Calculated properties

cubic Rh3Nb (Pm-3m, No. 221), (110) biaxial strain, ε = -1.5%; HSE06; density of electronic states g(E) within roughly 0.2 eV on either side of the Fermi level 0.353 states/eV per atom; average vF 7.057 10⁵ m/s; strain-induced change in total energy 12.68 meV per atom; average in-plane stress (σxx + σyy)/2 (tensile > 0) -9.597 GPa
B1 AgCl, ε_[111] = +0.8%, uniaxial; PBEsol; average volume per atom 20.2 Å^3/atom; vs experiment: unstrained AgCl (Fm-3m): volume 21.33 Å³/atom (diffraction)
rhombohedral AuNiIrBa (R3m, No. 160); rMS-RPBEl; ΔEf -0.11 eV atom⁻¹
pyrite-type CdO2; r²SCAN; ΔEf -0.67 eV atom⁻¹
trigonal Zn2AgSrSi2 (P-3m1, No. 164); r²SCAN; computed energy band gap 0.00 eV
tetragonal Mo3V4Zr (P4/mmm, No. 123); PET-OMat-S (machine-learned potential); Hill-averaged shear modulus GH 26.89 GPa; Hill-averaged Young's modulus 76.73 GPa; elastic stiffness constant C11 215.6 GPa; elastic stiffness constant C12 193.3 GPa; elastic stiffness constant C13 128.3 GPa; elastic stiffness constant C33 239.6 GPa
trigonal MoSnS2Se2 (P3m1, No. 156); TASK; computed energy band gap 0.00 eV
monoclinic Mg2Pb4S3Se3 (C2/m, No. 12); MACE-MPA-0 (machine-learned potential); Hill-averaged shear modulus GH 20.54 GPa; Hill-averaged Young's modulus 53.95 GPa; Poisson's ratio from the Hill-averaged bulk and shear moduli 0.314; aggregate compressional wave velocity VP 3.403 km s⁻¹; polycrystalline transverse sound velocity 1.774 km s⁻¹; ΘD (elastic) 200.3 K
β-Sn (I41/amd, No. 141), uniaxial ε_[110] = +3%, ε⊥ = 0; HSE06; density of electronic states g(E) within roughly 0.2 eV on either side of the Fermi level 0.437 states/eV per atom; average vF 13.93 10⁵ m/s
orthorhombic SnHfO4 (Cmmm, No. 65); HSE06; computed energy band gap 4.12 eV
rhombohedral WZrTa2C3 (R3m, No. 160); PET-OMat-S (machine-learned potential) (remark: without LO-TO splitting); top zone-centre optical mode 664 1/cm
PTaO4 (Amm2); r²SCAN+D3(BJ)-ATM (remark: doubtful); hole eff. mass (directional harmonic avg.) 1.710 m_0